Calculated properties

NbWSe3Te in Pm, As substituting for Te (next to 3 W), 1 in 4
functional: PBE+D3(BJ)
unit-cell parameter a: 5.876 Å
unit-cell parameter b: 3.354 Å
lattice parameter c: 12.91 Å
average nearest-neighbor distance at the 3-coordinate dopant site: 2.565 Å
volumetric strain based on volume per atom: -1.920 %

AgAl in P2/m, substitutional Pd impurity at the Ag site (next to 10 Ag and 2 Al), 1 in 16
functional: GGA-PBE
remark: doubtful
mean density of states in a window of roughly ±0.4 eV centred on EF: 0.305 states/eV per atom

ordered WSe1.5Te0.5 in C2/m, two-dimensional crystal, 1 layer
functional: vdW-DF-cx
remark: doubtful: it includes the strain energy of another functional's geometry
formation energy per atom: -0.27 eV per atom

MoSi2-type OsAl2, under -1.6% of biaxial strain in the (001) plane
functional: GGA-PBE
unit-cell parameter a: 3.133 Å
lattice parameter c: 8.441 Å
experiment: unstrained OsAl2 (MoSi2 type, I4/mmm): a = 3.162, c = 8.302 Å

GaAlAsSb in P3m1, (11-20) surface, 8.3 Å film
functional: HSE06@PBE
VBM depth below vacuum: 5.28 eV

SnSe2, two-dimensional crystal
functional: HSE
VBM depth below vacuum: 6.46 eV

ordered AlP0.75Sb0.25 in Amm2, neutral Sb on the Al site (next to 2 P and 2 Sb), 32-atom cell
functional: r²SCAN
remark: doubtful
total magnetic moment per cell: 0.368 μ_B
highest spin magnetic moment among all atomic sites: 0.051 μ_B

Nb2O5 in Pmmn, (010) surface, 12.9 Å film
functional: SevenNet-0 (machine-learned potential)
surface energy: 0.61 J/m²

AgCd2AlTe4 in Amm2, Fe substituting for Cd (site 2 of 2), 25% Fe
functional: AM05
total magnetic moment per cell: 3.945 μ_B
highest spin magnetic moment among all atomic sites: 3.186 μ_B

Ba3SiO5 in I4/mcm
functional: GGA-PBE
calculated density: 5.573 g cm⁻³
mean distance to the closest neighbouring atom: 2.137 Å
unit-cell parameter a: 7.387 Å
lattice parameter c: 11.36 Å
average distance from Si to its 4 nearest neighbors: 1.657 Å
experiment: a = 7.302, c = 11.218 Å (diffraction)

ordered Ge0.625Si0.375 in P3m1, neutral Ge monovacancy (site 1 of 5), 32-atom cell, Ge-rich
functional: MS2
remark: doubtful: it includes the strain energy of another functional's geometry
E_form: 2.75 eV

Al2O3 in R-3, (11-20) surface, 9.6 Å film
functional: BLYP+D3(BJ)
remark: doubtful: it includes the strain energy of another functional's geometry
surface energy: 2.39 J/m²
experiment: Al2O3 (phase not stated): mean surface energy 0.905 J/m² (polycrystal)

CSi3 in P3m1, neutral C monovacancy (site 2 of 2), under -0.5% of biaxial strain in the (0001) plane, 32-atom cell
functional: DFT-LDA
remark: doubtful: a label or description may not fit the structure that was computed
mean density of states in a window of roughly ±0.4 eV centred on EF: 0.186 states/eV per atom

AlTaCSi in R3m, (11-20) surface, 7.6 Å film
functional: GGA-PBE
E_vac − EF: 4.08 eV

Ti8Al4CN3 in P-3m1, substitutional Ga impurity at the Al site (site 1 of 2), 25% Ga
functional: r²SCAN
mean density of states in a window of roughly ±0.4 eV centred on EF: 0.415 states/eV per atom

ScVMnCo in P4mm
functional: MACE-MPA-0 (machine-learned potential)
bulk modulus B: 132 GPa